Computed values

ZnAlSbS (space group #160) / DFT-HSE06 / theoretical band gap: 0.7 eV
P4N3Cl11 (space group #146) / r2SCAN+rVV10 / theoretical band gap: 3.4 eV
Ag5Au4Zn2 (space group #12), (20-5) facet / DFT-r2SCAN / work function: 4.5 eV
SrAg6Ge2 (space group #123) / DFT-r2SCAN / volume: 20 Å³ per atom
TiNb2Mo (space group #71) / DFT-r2SCAN / shear modulus: 50 GPa / Young's modulus: 138 GPa
BiZnVO5 (space group #14) / r2SCAN+U / volume: 14 Å³ per atom
Ag2HgSiTe4 (space group I-4), carriers: holes / HSE06 with spin-orbit coupling where it matters, at 300 K / density-of-states mass of the holes in HSE06: 0.82 mₑ
MnSiO3 (space group #15) / DFT-HSE06 / magnetic moment: 0.0 μB per atom
Mg2Ag5Al (space group #123) / DFT (LDA) / density: 7.89 g/cm³ / energy above competing phases: 2 meV/atom / states at Fermi level: 0.27 per eV per atom
InNb3O9 (space group P21) / DFT-HSE06 / theoretical band gap: 4.3 eV
Ba3Sc2Cr2As2O5 (space group I4/mmm) / DFT-r2SCAN / volume: 18 Å³ per atom
Ba2CaMoO6 (space group #225), non-spin-polarized / DFT-r2SCAN / volume: 15 Å³ per atom; vs experiment: Ba2CaMoO6 (Fm-3m): volume = 14.71 Å³/atom (diffraction)
NaTlBaO3 (space group #15) / DFT-r2SCAN / theoretical band gap: 1.6 eV
Al2SiTe (space group #115) / r2SCAN with spin-orbit coupling / inversion energy by r2SCAN (negative if inverted): 1.44 eV
LaPdAs (space group #194), (10-12) facet / DFT-r2SCAN / surface energy: 1.0 J/m²
Ti3ZnN (space group #63) / DFT-HSE06 / theoretical band gap: 0.0 eV
W3B2 (space group #127), (201) facet / the study of adsorption in HSE06+D4 (starting from r2SCAN's structures) / adsorption energy of H by HSE06+D4: -0.89 eV
ZrFeCo (space group #74) / DFT-r2SCAN / magnetic moment: 0.9 μB per atom
K3BN2 (space group #14) / DFT-HSE06 / theoretical least direct gap: 2.77 eV
RhPd15B8 (space group #8) / DFT-r2SCAN / formation energy: -0.3 eV per atom
Zr2Zn2Al (space group Fdd2) / DFT-r2SCAN / bulk modulus: 116 GPa
boron subarsenide (B6As) / r2SCAN+rVV10, quasi-harmonic to first order / mean linear thermal expansion at 300 K by r2SCAN: 3.2 10⁻⁶/K / mean linear thermal expansion from 300 to 1000 K by r2SCAN: 5.5 10⁻⁶/K / mean Grüneisen parameter at 300 K by r2SCAN: 0.80 / thermal pressure coefficient at 300 K by r2SCAN: 1.76 MPa/K; vs experiment: linear thermal expansion coefficient = 5.1 10⁻⁶/K (298 to 1280 K, synchrotron X-ray powder diffraction)
LaPr3Co8P8 (space group #123) / DFT-r2SCAN / density: 6.84 g/cm³ / energy above competing phases: 0 meV/atom / states at Fermi level: 0.51 per eV per atom
Rb3PSe4 (space group #217) / rev-vdW-DF2 / density: 3.70 g/cm³ / energy above competing phases: 47 meV/atom